DFT results

1. monoclinic Rb4Au2HCl (P2/m): HSE06 volume 38.8 Å^3/atom
2. trigonal ZnHfN2 (P3m1), at 5 GPa: PET-OMat-S+D3(BJ) (machine-learned potential) volume 11.7 Å^3/atom
3. tetragonal Cu2HgSiSe4 (I-42m): HISS+SOC volume 22.4 Å^3/atom
4. hexagonal SrLiAs (P-6m2): HISS+SOC volume 24.0 Å^3/atom; vs expt.: SrLiAs (Pnma): volume 23.13 Å³/atom (295 K, diffraction)
5. Ti3V3MoW2Co3 (Imm2): SevenNet-0 (machine-learned potential) volume 13.9 Å^3/atom
6. monoclinic Ag2HgSiSe3Te (Cm): LDA volume 25.7 Å^3/atom
7. orthorhombic Ta2NbWCu2 (Cmmm): optPBE-vdW volume 16.0 Å^3/atom
8. orthorhombic InGa2P2Sb (Imm2): B3LYP volume 25.9 Å^3/atom
9. MgLu3O (Pmmm): rMS-RPBEl volume 21.6 Å^3/atom
10. tetragonal AlB2P2As (I-4m2), (100) plane strained biaxially by +1.5%: PET-OMat-S (machine-learned potential) volume 15.7 Å^3/atom
11. orthorhombic Ti2Al5Ag (Amm2): PET-OMat-S (machine-learned potential) volume 16.1 Å^3/atom
12. CsCuS (Cmcm): r2SCAN volume 33.8 Å^3/atom
13. trigonal TiZrV2N4 (P3m1): HSE06 volume 11.3 Å^3/atom
14. tetragonal Co2GaAl (P4/mmm): r2SCAN volume 11.4 Å^3/atom
15. tetragonal GaAl2As3 (I-4m2): GFN1-xTB (tight binding) volume 22.4 Å^3/atom
16. rhombohedral MgHgZn3Se5 (R3m): r2SCAN volume 24.7 Å^3/atom
17. zinc-blende cadmium(II) selenide: PET-MAD-S 1.6 (machine-learned potential) volume 28.9 Å^3/atom; vs expt.: CdSe (P63mc): volume 28.05 Å³/atom (diffraction)
18. rhombohedral Al5N2P2Sb (R3m), +1.5% [11-20] uniaxial strain: r2SCAN volume 17.4 Å^3/atom
19. Sr2NiCuP2 (P-6m2): HSE06 volume 20.3 Å^3/atom
20. tetragonal Hg4ZnS5 (I-4m2): r2SCAN volume 24.6 Å^3/atom
21. Ba2OsBiO6 (R-3), -0.75% uniaxial strain along [1-100]: r2SCAN (remark: not the ground state; doubtful: the cells may differ in a second way, such as a distortion that only some of them made, so their differences needn't come from the stated change) volume 15.4 Å^3/atom
22. α-cristobalite GeO2 (P41212), +0.75% uniaxial strain along [100]: PBEsol volume 15.0 Å^3/atom; vs expt.: unstrained GeO2 (P42/mnm): volume 9.20 Å³/atom (diffraction)
23. tetragonal Nb3Mn2Pd (P4/mmm): r2SCAN volume 15.0 Å^3/atom
24. monoclinic PdPtAuCu2 (Cm), at 5 GPa: r2SCAN volume 13.9 Å^3/atom
25. tetragonal Ba2CoZnN (P4/mmm): HSE06 volume 23.6 Å^3/atom
26. orthorhombic Si3CSn2 (Imm2): PBEsol volume 20.4 Å^3/atom
27. cubic SrAu2 (Fd-3m): SevenNet-l3i5 (machine-learned potential) volume 23.6 Å^3/atom; vs expt.: SrAu2 (Imma): volume 24.15 Å³/atom (diffraction)
28. tetragonal Al2AsSb (I-42d), (001) plane strained biaxially by +1.2%: r2SCAN volume 26.3 Å^3/atom
29. Zr4In3 (P6/mmm): r2SCAN volume 22.2 Å^3/atom
30. monoclinic CaH4O2Br2 (C2/m): PBEsol volume 18.6 Å^3/atom
31. monoclinic PtAu3 (C2/m), (001) plane strained biaxially by +1.2%: SG4 volume 16.5 Å^3/atom
32. monoclinic PoTeSe4 (P2/m): r²SCAN+D3(BJ) volume 28.5 Å^3/atom